Computed values

## ordered CdSe0.5Te0.5(100) (space group Pmn21), 8.9-Å-thick slab
GGA-PBEsol results
ionisation energy: 5.6 eV

## orthorhombic cesium lead bromide(010) (space group Pnma), 9.1-Å-thick slab
HSE results
ionisation energy: 6.5 eV
experimental value: CsPbBr3 (orthorhombic perovskite, Pnma): ionisation energy 5.61 eV (film, UPS)

## antimony trisulfide (space group R-3m), 2D sheet, thickness 1 layer
PBE+D3 results
ionisation energy: 5.9 eV

## niobium pentoxide(010) (space group Pmmn), 12.9-Å-thick slab
HSE06@PBE results
ionisation energy: 7.0 eV
experimental value: Nb2O5 (phase not stated): ionisation energy 7.79 eV

## ordered PbSe0.5Te0.5(110) (space group Pmc21), 9.5-Å-thick slab
GGA-PBEsol results
ionisation energy: 4.5 eV

## Sb3In2GaSe6Te3, sheet
GGA-PBEsol results
remark: doubtful
ionisation energy: 4.6 eV

## yttrium scandium nitride YScN2 (space group P4/mmm), (110) facet, 4.7-Å-thick slab
GGA-PBE results
ionisation energy: 2.8 eV

## indium gallium arsenide InGa2As3 (space group Imm2), (100) facet, 8.1-Å-thick slab
GGA-PBE results
ionisation energy: 4.9 eV

## GaCrS2Br2 (space group Pmm2), 2D sheet, 2 layers thick
rev-vdW-DF2 results
remark: doubtful
ionisation energy: 6.1 eV

## yttrium scandium nitride Y2Sc3N5 (space group Immm), (010) facet, 7.0-Å-thick slab
GGA-PBEsol results
ionisation energy: 3.4 eV

## ScInN2 (space group R-3m), (11-20) surface, 6.5 Å film
B3LYP results
ionisation energy: 4.9 eV

## ordered W0.5Mo0.5S2 (space group Pmma), 2D sheet, thickness 1 layer
LDA results
ionisation energy: 6.1 eV

## InGaAlAs3 (space group P3m1), (11-20) surface, 4.1 Å film
revPBE results
ionisation energy: 5.1 eV

## Si3H (space group P-3m1), 2D sheet, 2 layers thick
LDA results
ionisation energy: 4.7 eV

## zinc-blende GaP (space group F-43m), (110) surface, 7.8 Å film
r²SCAN results
ionisation energy: 5.7 eV
experimental value: ionisation energy 6.01 eV ((110) face)

## CdO, (10-10) film, about 12 Å thick
vdW-DF-C09 results
ionisation energy: 5.5 eV

## ZnCl2 (space group P42/nmc), sheet, 1 layer
HSE06@PBE results
ionisation energy: 8.8 eV

## cubic boron nitride(110), 11.5-Å-thick slab
GGA-PBEsol results
ionisation energy: 6.7 eV

## 2H-aluminum phosphide(10-10), 6.7-Å-thick slab
HSE06@PBE results
ionisation energy: 6.2 eV

## ordered GeBiIn0.5Ga0.5Se4, 2D sheet
HSE results
remark: doubtful
ionisation energy: 5.7 eV

## WMoO6 (space group Pmc21), sheet, 1 layer
GGA-PBEsol results
remark: doubtful
ionisation energy: 8.8 eV

## ordered In0.5Ga0.5Se (space group R3m), 2D sheet, 3 layers thick
HSE06@PBE results
remark: doubtful
ionisation energy: 5.9 eV

## Ga3As2Sb(11-20) (space group P3m1), 4.1-Å-thick slab
GGA-PBEsol results
ionisation energy: 5.1 eV

## ordered InP0.4As0.6(11-20) (space group R3m), 6.5-Å-thick slab
rev-vdW-DF2 results
ionisation energy: 5.2 eV